crystal  symmetry  system  functional  volume [Å3/atom]  experiment
ordered NaLiSe0.5Te0.5  P4mm  -  DFT (r2SCAN)  22.4  -
TiPdGe  Pnma  -0.5% uniaxial strain along [001]  DFT (PBEsol)  15.1  unstrained TiPdGe (P-62m): volume 15.52 Å³/atom (293 K, diffraction)
tribarium tungstate  Fm-3m  at 5 GPa  hybrid DFT (HSE06)  16.5  -
Li2US3  C2/m  -  DFT (PBEsol)  18.8  -
ordered Hf1.5Zr1.5N  R32  at 9 GPa  N12  16.3  -
ordered Sc0.25In0.25Al0.5N  C2/m  -  SCAN+rVV10  10.1  -
V3GaO8  Cm  spins ferromagnetic  DFT (r2SCAN)  11.3  -
ordered In0.5Ga0.5Te  I222  -  PET-OMat-S (machine-learned potential)  31.3  -